Calculated properties

compound, symmetry, case, observed, theory, cell volume per atom [Å^3/atom]
monoclinic PbNb₂O₆ (lead niobate), "C2/m, monoclinic", -3% biaxial strain in the (001) plane, unstrained PbNb2O6 (R3m): volume 13.62 Å³/atom (diffraction), r2SCAN, 14
BaBiO3, R3, -, BaBiO3 (C2/m): volume 16.51 Å³/atom (diffraction), PBEsol, 18
trigonal La₂O₂Se (lanthanum oxyselenide), "P3̄m1, trigonal", at 0.5 GPa, La2O2Se (P-3m1) at ambient pressure: volume 20.44 Å³/atom (diffraction), PBEsol, 20
tetragonal AgNi₂AlO₄, "I4̄2m, tetragonal", +2.4% biaxial strain in the (110) plane, -, r2SCAN+rVV10, 12
hexagonal tricobalt nitride, -, -2.25% biaxial strain in the (11-20) plane, -, PET-OMat-S (machine-learned potential), 9
ScPtNiSn, F-43m, -, -, PBEsol, 16
roquesite (copper indium disulfide), -, -, volume 21.20 Å³/atom (diffraction), r2SCAN, 21
tetradymite-type Sb₂SeTe₂, -, at 2 GPa, "Sb2SeTe2 (R-3m) at ambient pressure: volume 30.32 Å³/atom (302 K, diffraction)", PBEsol+D3(BJ)-ATM, 27
monoclinic Y₂ScRh₃Ni₆, "C2/m, monoclinic", -, -, PET-OMat-S (machine-learned potential), 15
rhombohedral MgCd₃Se₃S, "R3m, rhombohedral", -, -, WC, 27
monoclinic Sb₄Se₄I₃Cl, "Cm, monoclinic", -, -, HSE06+D3(BJ), 30
RuCu2Al2, P3m1, -, -, LDA, 14
tetragonal Ge₁₃C, "I4̄m2, tetragonal", -, -, PET-OMat-S (machine-learned potential), 22
trigonal AlSiS₃, "P3̄1m, trigonal", -, -, rVV10, 20
hexagonal ZrTiN₂, "P6̄m2, hexagonal", -, -, r2SCAN, 11
trigonal Sn₆STe₅, "P3̄m1, trigonal", -4.5% biaxial strain in the (10-10) plane, -, PET-OMat-S (machine-learned potential), 30
MgTiRhAl, F-43m, -, -, PET-OMat-S+D3(BJ) (machine-learned potential), 15
orthorhombic NbV₃Ni₈, "Immm, orthorhombic", +1% biaxial strain in the (001) plane, -, r2SCAN, 12
HfZr2Ti3N6, C2/m, -, -, PET-OMat-S (machine-learned potential), 11
TaTiCo, Ima2, -, -, r2SCAN, 15
Sr3V2O8, R-3m, -, volume 14.10 Å³/atom (diffraction), HISS+SOC, 14
AgCuMgSnTe4, I-4, -2% uniaxial strain along [001], -, r2SCAN, 32
D022 VPt₃, -, +2% biaxial strain in the (100) plane, unstrained VPt3 (I4/mmm): volume 14.36 Å³/atom (diffraction), MACE-MPA-0 (machine-learned potential), 15
orthorhombic SnGe, "Pmna, orthorhombic", -, -, r2SCAN, 29
cubic MgLu₂Zn, "Fm3̄m, cubic", -, -, MACE-MPA-0 (machine-learned potential), 23
orthorhombic IrSiGe, "Pmn2₁, orthorhombic", -, -, GAM, 16
GeMoO4, I41md, -, -, r2SCAN, 10
Co2FeAl, Fm-3m, -1% biaxial strain in the (001) plane, -, r2SCAN, 11
orthorhombic MgHgBeS₃, "Imm2, orthorhombic", -, -, r2SCAN, 21
MgCdO2, R-3m, +1.6% biaxial strain in the (0001) plane, -, r2SCAN, 11
cubic V₃Si (trivanadium silicide), "Pm3̄m, cubic", -, V3Si (Pm-3n): volume 13.15 Å³/atom (diffraction), MS-B86bl, 13
Cs2Pd2CoS4, Fmmm, -, -, HSE06, 27